compound	space group	functional	formation enthalpy [eV atom⁻¹]	measured
K2Ba3Hf2O5ClF5	P4/nmm	r²SCAN+rVV10	-3.6	-
Mn4NiSb4	P63/mmc	r2SCAN	-0.2	-
ZnIn$_2$GeN$_4$	Pna2$_1$	r2SCAN	-0.2	-
Nb$_5$Se$_4$	I4/m	r²SCAN+rVV10	-0.8	-
HgIn2GeN4	I-42m	r2SCAN	0.1	-
TlTiSbO$_6$	P312	r²SCAN+rVV10	-2.0	-
cubic perovskite strontium titanium trioxide	-	r2SCAN	-3.5	formation enthalpy = -1671 kJ/mol (298 K, Kubaschewski's thermochemical tables)
Lu2ReSi3	P63/mmc	r2SCAN	-0.6	-
Ti$_3$Ag$_4$C$_2$	P$\bar{3}$m1	r2SCAN	-0.5	-
CaMgSn	Pnma	r2SCAN	-0.7	-
thiospinel CuIr2S4	Fd-3m	r²SCAN+rVV10	-0.5	-
BaCu4Se3	Cmcm	r²SCANh	-0.8	-